Experiment gives InNaCs2Cl6 (Fm-3m) an optical gap of 4.9 eV (powder, UV-vis absorption). Within GGA-PBEsol, double perovskite InNaCs2Cl6 is found to have a calculated smallest direct gap of 3.089 eV.

Within HSE06, magnesium indium tin arsenide (MgIn2SnAs4) (space group I-42m) (+1% (001) biaxial strain) is found to have a calculated smallest direct gap of 0.741 eV, an energy relative to the unstrained cell of 1.289 meV/atom and a mean in-plane stress, positive in tension of 0.728 GPa.

cesium rubidium scandium fluoride (Cs2RbScF6) (space group Fm-3m) (constrained to the Cs2RbAlF6 lattice) was studied in GW (G₀W₀@r2SCAN), where its calculated smallest direct gap equals 10.81 eV.

In experiments on unstrained LiGaS2 (Pna21), the band gap is 3.93 eV (300 K, optical absorption). lithium gallium sulfide (LiGaS2) (space group I-42d) (constrained to the LiAlS2 lattice) was studied in MS2, where its calculated smallest direct gap equals 3.669 eV.

RhAsO4 (space group Cmmm) was studied in HSE06 (remark: doubtful), where its calculated smallest direct gap equals 1.041 eV.

When unstrained ZnO (wurtzite, P63mc) is measured, the band gap is 3.2 eV. zinc oxide (ZnO) (space group P63mc) (+1% (11-20) biaxial strain) was studied in r²SCAN, where its calculated smallest direct gap equals 1.101 eV.

Experiment gives unstrained MgSiO3 (enstatite, Pbca) a band gap of 8.8 eV (300 K, normal-incidence specular reflectance). Within N12-SX, akimotoite (MgSiO3) (+3% [0001] uniaxial strain) is found to have a calculated smallest direct gap of 8.512 eV.

Li2BaHfO4 (space group I-42m) was studied in DD-RSH-CAM, where its calculated smallest direct gap equals 7.350 eV.

In the lab, unstrained MgGeP2 (sphalerite, F-43m) shows a band gap of 2.0 eV. MgGeP2 (space group P-4m2) (-1.5% axial strain along [100] at fixed cross-section) was studied in HSE03, where its calculated smallest direct gap equals 0.870 eV, its energy relative to the unstrained cell equals 2.263 meV/atom and its uniaxial stress, positive in tension equals -2.136 GPa.

sodium titanium selenide (Na2TiSe3) (space group Imm2) (constrained to the Ag2TiSe3 lattice) was studied in MS2, where its calculated smallest direct gap equals 2.074 eV.

Measurements on unstrained PbCl2 (orthorhombic, Pnma) find a band gap of 4.86 eV (5 K, from n=1 and n=2 excitons, assumed hydrogenic, exciton series). Within GGA-PBEsol, lead chloride (PbCl2) (space group P21/m) (+0.5% (100) biaxial strain) is found to have a calculated smallest direct gap of 3.635 eV.

Within r2SCAN+D3(BJ)-ATM+SOC, Lu2Ac2Te5S (space group Cm) (-2.4% (010) biaxial strain) is found to have a calculated smallest direct gap of 0.853 eV.

Within r²SCAN, CsGaCdBr6 (space group P312) is found to have a calculated smallest direct gap of 3.046 eV.

TlNa2KBrCl3 (space group Pm) (-3% (001) biaxial strain) was studied in HSE06, where its calculated smallest direct gap equals 4.621 eV, its energy relative to the unstrained cell equals 4.969 meV/atom and its mean in-plane stress, positive in tension equals -0.955 GPa.

Al2Cd2Se3Te2 (space group P-3m1) was studied in HSE06+D3, where its calculated smallest direct gap equals 1.883 eV.

Within HSE06, Al3InAsSb3 (space group Amm2) is found to have a calculated smallest direct gap of 0.913 eV.

Within mTASK, Al3InP2Sb2 (space group R3m) (+1% (0001) biaxial strain) is found to have a calculated smallest direct gap of 1.583 eV.

Within rVV10, Hf2TiS6 (space group P-3m1) is found to have a calculated smallest direct gap of 0.424 eV.

scandium indium gallium nitride (ScIn3GaN5) (space group R3m) was studied in HSE06, where its calculated smallest direct gap equals 1.441 eV.

Within r2SCAN+D3(BJ), H2GaCl5 (space group P1) is found to have a calculated smallest direct gap of 4.931 eV.

gallium vanadium oxide (GaVO4) (space group I-4) (under 6 GPa pressure) was studied in RS-DDH, where its calculated smallest direct gap equals 5.979 eV.

Within PBEsol0, Sn2GeSi5 (space group P-42m) is found to have a calculated smallest direct gap of 1.454 eV.

CsGaAsH (space group P3m1) was studied in evGW0@r2SCAN, where its calculated smallest direct gap equals 1.995 eV.

Measurements on MgZnO2 (alloy, P63mc) find a band gap of 4.5 eV (film). Within AM05+U, magnesium zinc oxide (MgZnO2) (space group C2/m) (-2% [010] uniaxial strain) is found to have a calculated smallest direct gap of 3.193 eV.

Within BLYP, rubidium thallium rhodium fluoride (Rb2TlRhF6) (space group Fm-3m) is found to have a calculated smallest direct gap of 2.099 eV.

CuLa2AsS5 (space group Ima2) (constrained to the La2CuSbS5 lattice) was studied in GW (G₀W₀@PBE), where its calculated smallest direct gap equals 2.434 eV.

potassium lutetium aluminum oxide (K2LuAlO4) (space group P2/m) was studied in DD-RSH-CAM, where its calculated smallest direct gap equals 6.756 eV.

Within r2SCAN+SOC, Ga2CuAgTe3S (space group Cm) (remark: doubtful: the gap is so narrow that the bands may be crossed or inverted) is found to have a calculated smallest direct gap of 0.044 eV.

Within GGA-PBEsol, Sr2SiF8 (space group C2/m) (+3% axial strain along [001] at fixed cross-section) is found to have a calculated smallest direct gap of 6.622 eV.

Within r²SCAN, cesium magnesium silver sulfide (CsMgAgS2) (space group Cmme) (+3% (010) biaxial strain) is found to have a calculated smallest direct gap of 2.880 eV.

Within DD-RSH-CAM, Ba2HfSe4 (space group I4/mmm) (+0.5% biaxial strain in the (001) plane) is found to have a calculated smallest direct gap of 1.610 eV.

Cs2Sr2PBi (space group P4mm) (+3% equibiaxial strain in (100), other strain components zero) was studied in HSE12, where its calculated smallest direct gap equals 1.482 eV.